Within r²SCAN, GeScBiTe4 in I-4m2 is found to have a volume of 31.8 Å³/atom.

Within PBEsol, tetragonal Al5As4P in I-4m2 is found to have a volume of 22.4 Å³/atom.

When InSb (F-43m) is measured, the volume is 33.98 Å³/atom (diffraction). Within RPBE, zinc-blende InSb in F-43m is found to have a volume of 38.2 Å³/atom.

GaAl5As5P in Cm was studied in PET-OMat-S (machine-learned potential), where its volume equals 18.5 Å³/atom.

ε-InSe was studied in PBE+D3(BJ), where its volume equals 29.0 Å³/atom.

monoclinic AlIn6 in C2/m was studied in r²SCAN (remark: doubtful: it relaxed to a cell whose proportions differ from the given one's by over 8%), where its volume equals 25.4 Å³/atom.

In experiments on BeF2 (P3121), the volume is 11.21 Å³/atom (100 K, diffraction). α-quartz BeF2 in P3121 was studied in PET-OMat-S (machine-learned potential), where its volume equals 11.9 Å³/atom.

Within PBEsol, VNbO4 in Pmma is found to have a volume of 17.6 Å³/atom.